DFT results

We ran DD-r2SCANH on rhombohedral Be4HgSSe4 (R3m) and found that its calculated band gap E_g is 1.80 eV.
We ran PBEsol on orthorhombic AlCuTi2 (Pmmm) (under 16 GPa) and found that its average volume per atom is 13.3 A^3/atom.
When VCrO2 (R-3m) is calculated with PBEsol (remark: not the ground state), the average volume per atom is 10.1 A^3/atom.
When NbCoPb (P-62m) is calculated with PBEsol, the average volume per atom is 16.7 A^3/atom.
When tetragonal PdCoAs (P4/nmm) (cell parameters taken from CoCuAs) is calculated with r2SCAN, the mean nearest-neighbour distance is 2.292 Å and the average distance from the Pd site to its 9 nearest neighbors is 2.692 Å.
We ran EAM (force field) on cubic AuCo4Ta (F-43m) and found that its average volume per atom is 13.1 A^3/atom.
When rhombohedral CrTa2HfC3 (R3m) is calculated with PBEsol, the E_f is -0.57 eV per atom.
When monoclinic YZn2SrTe4 (P2/m) is calculated with MACE-MPA-0 (machine-learned potential) (remark: without LO-TO splitting), the top zone-centre optical mode is 150 cm⁻¹.
When monoclinic Cu4Ba3Sb4 (C2/m) (under 2 GPa) is calculated with PBEsol, the average volume per atom is 24.8 A^3/atom.
We ran SevenNet-0 (machine-learned potential) on orthorhombic TaSi3C4 (Amm2) (remark: without LO-TO splitting) and found that its top zone-centre optical mode is 754 cm⁻¹.
We ran HSE06 on orthorhombic Zn4SSe3 (Pmm2) and found that its electron effective mass m* is 0.15 m_0.
Measurements on CoGe (P213) find a band gap of 0 eV (metallic, no gap). We ran HSE06 on cubic CoGe (F-43m) and found that its calculated band gap E_g is 0.00 eV.